Computed values

Y3RuGa3Ge2 (P-62m) was studied in DFT-PBEsol (remark: without LO-TO splitting), where its ω_max(Γ) equals 223 1/cm. Li2BaCrO4 (I-42m) (in the Li2SrCrO4 lattice) was studied in DFT-r2SCAN, where its total magnetic moment per atom equals 0.25 μ_B/atom. CsRbK2Sr4Bi4 (I4mm) was studied in WC, where its electron effective mass equals 0.16 m0. CsScH2P2O8 (P21/c) was studied in DFT-HSE06, where its theoretical lowest direct bandgap equals 7.134 eV. Within HSE06+D3(BJ), C18H10F3NO6S4 (P-1) (under 3 GPa pressure) (remark: doubtful) is found to have a directionally averaged hole effective mass (harmonic mean) of 2.739 m0. Within PBE0, Na2PdS2 (Cmc21) is found to have a theoretical lowest direct bandgap of 3.306 eV. RbAuH2S2 (Pm) was studied in SevenNet-l3i5+D3(BJ) (machine-learned potential) (remark: doubtful: it relaxed to a cell whose proportions differ from the given one's by over 8%; without LO-TO splitting), where its ω_max(Γ) equals 2700 1/cm. CsBaH3 (Pm-3m) was studied in LAK, where its electron effective mass equals 0.51 m0. Within rev-vdW-DF2, CaNiSi2 (P63/mmc) ([0001] axis strained uniaxially by -1%) is found to have a DOS within ~0.2 eV of EF of 0.313 states/eV per atom. Within PBEsol+DMFT, V3Al2C2N3 (R3m) is found to have a theoretical VBM–CBM gap of 0.00 eV. Within DFT-r2SCAN, Ta2VO6 (P42/mnm) (remark: not the ground state) is found to have an a-axis lattice constant of 4.779 Å, a lattice parameter c of 9.125 Å, a calculated density of 8.108 g/cm³, an avg. NN distance rNN of 1.999 Å, a minimum first-shell distance around Ta of 1.980 Å and a distance from Ta to its farthest first-shell neighbor of 2.006 Å. In experiments on it, a = 4.667, c = 9.129 Å (diffraction). Within BEEF-vdW, BaLaTi2N5 (P4/mmm) ([001] axis strained uniaxially by +1.5%) is found to have a DOS within ~0.2 eV of EF of 0.617 states/eV per atom, a strain energy of 1.659 meV per atom and a uniaxial stress (tension positive) of 2.632 GPa. LaB4C4 (P-6m2) ((0001) biaxial strain, ε = +1.2%) was studied in DFT-r2SCAN, where its a-axis lattice constant equals 5.461 Å, its lattice parameter c equals 4.629 Å, its calculated density equals 3.198 g/cm³, its avg. NN distance rNN equals 1.703 Å, its minimum first-shell distance around C equals 1.550 Å and its distance from C to its farthest first-shell neighbor equals 1.587 Å. Within DFT-PBEsol, La6Co2Pd (P-31m) (P-31m site ordering, fraction of unlike pairs = 67%) is found to have a DOS within ~0.4 eV of EF of 1.096 states/eV per atom. Within DFT-r2SCAN, LuPdAl (Pnma) ([001] axis strained uniaxially by +3%) is found to have a distance from Pd to its farthest first-shell neighbor of 2.977 Å and a mean transverse strain ε_trans of -1.080 %. C15 NbCo2 (Fd-3m) ([001] axis strained uniaxially by -1.5%) was studied in DFT-PBEsol (remark: doubtful: the average over energy may be far from the value at the Fermi level itself, and can even change the other way), where its DOS within ~0.2 eV of EF equals 1.544 states/eV per atom. Within DFT (LDA), chalcopyrite copper aluminum disulfide is found to have a Hill shear modulus of 38.43 GPa, a Young's modulus (Voigt–Reuss–Hill average) of 101.7 GPa, an elastic stiffness constant C11 of 127.0 GPa, an elastic stiffness constant C12 of 78.37 GPa and an elastic stiffness constant C13 of 80.29 GPa. Ti3MoCu3 (R3m) was studied in EAM (force field) (remark: without LO-TO splitting), where its ω_max(Γ) equals 272 1/cm. Mo3Pt5 (Pmm2) was studied in DFT-HSE06, where its ΔHf equals -0.25 eV per atom. Within DFT-HSE06, Cs2SeS2 (Cmc21) ([001] axis strained uniaxially by -3%) is found to have a volume per atom of 36.0 Å³ per atom. Within PBEsol+SOC, nickel oxide (NiO) (R-3m) (ε = +1.5% along [1-100], all other strain components zero) (remark: doubtful) is found to have a directionally averaged hole effective mass (harmonic mean) of 0.902 m0. Experimentally, unstrained NiO (rocksalt, Fm-3m) has a hole mass of 6 m_e. Y2ScTiO6 (R-3) was studied in DFT-PBEsol, where its volume per atom equals 12.1 Å³ per atom. Within DFT-HSE06, Pt2FeCo (Imm2) is found to have a DOS within ~0.2 eV of EF of 0.420 states/eV per atom, a spin polarization P close to the Fermi level of -39.35 % and a maximum spin magnetic moment on a single atom of 3.453 μB. Ga3AlAsSb3 (R3m) was studied in DFT-r2SCAN, where its ΔHf equals -0.27 eV per atom.